Computed values

According to GGA-PBE, CoRu (C2/m, #12) (uniaxially strained by +1.5% along [010]) has a V/N of 12 Å3/atom.
At the PW91 level, Si₂CN₄ (Aea2, #41) ((001) biaxial strain, ε = +1.2%) shows a V/N of 14 Å3/atom.
According to DFT-LDA, Mn2FeCo (Pmmm) (+1% biaxial strain in the (001) plane) has a V/N of 11 Å3/atom.
According to GGA-PBEsol, Ag2Mg2CS (P4mm) has a V/N of 17 Å3/atom.
According to GGA-PBE, AlW₄C₃ (P6₃/mmc, #194) has a V/N of 12 Å3/atom.
At the CHGNet 0.3.0 (machine-learned potential) level, Al₂ScYO₆ (P3̄m1, #164) ((101̄0) biaxial strain, ε = -1.2%) shows a V/N of 11 Å3/atom.
According to TPSS, HfGeSi₄N₈ (R3m, #160) has a V/N of 10 Å3/atom.
According to r2SCAN meta-GGA, In₂ZnS₄ (I4̄, #82) has a V/N of 24 Å3/atom. Experiment gives In2ZnS4 (R3m) a volume of 22.90 Å³/atom (diffraction).
According to WC, RhRu₄ (I4/mmm, #139) has a V/N of 14 Å3/atom.
At the MACE-MPA-0 (machine-learned potential) level, Na₂Cs₂Sb₂O₅ (Cm, #8) ((010) biaxial strain, ε = -1%) shows a V/N of 25 Å3/atom.
According to GGA-PBEsol, NiTi2 (Fm-3m) has a V/N of 16 Å3/atom. Experiment gives NiTi2 (Fd-3m) a volume of 15.11 Å³/atom (diffraction).
According to MACE-MPA-0 (machine-learned potential), Pb₂SeSO₆ (Pm, #6) has a V/N of 16 Å3/atom.
At the r2SCAN meta-GGA level, Ta₂CuLaO₇ (I4̄m2, #119) shows a V/N of 13 Å3/atom.
According to PBE+D3(BJ), 2H β-GaSe has a V/N of 25 Å3/atom. When GaSe (P63/mmc) is measured, the volume is 24.13 Å³/atom (diffraction).
At the GGA-PBE level, LiCl (Pm3̄m, #221) shows a V/N of 18 Å3/atom. When LiCl (Fm-3m) is measured, the volume is 17.00 Å³/atom (diffraction).
According to PET-MAD-S 1.6 (machine-learned potential), Lu2YSc3O9 (P3m1) has a V/N of 12 Å3/atom.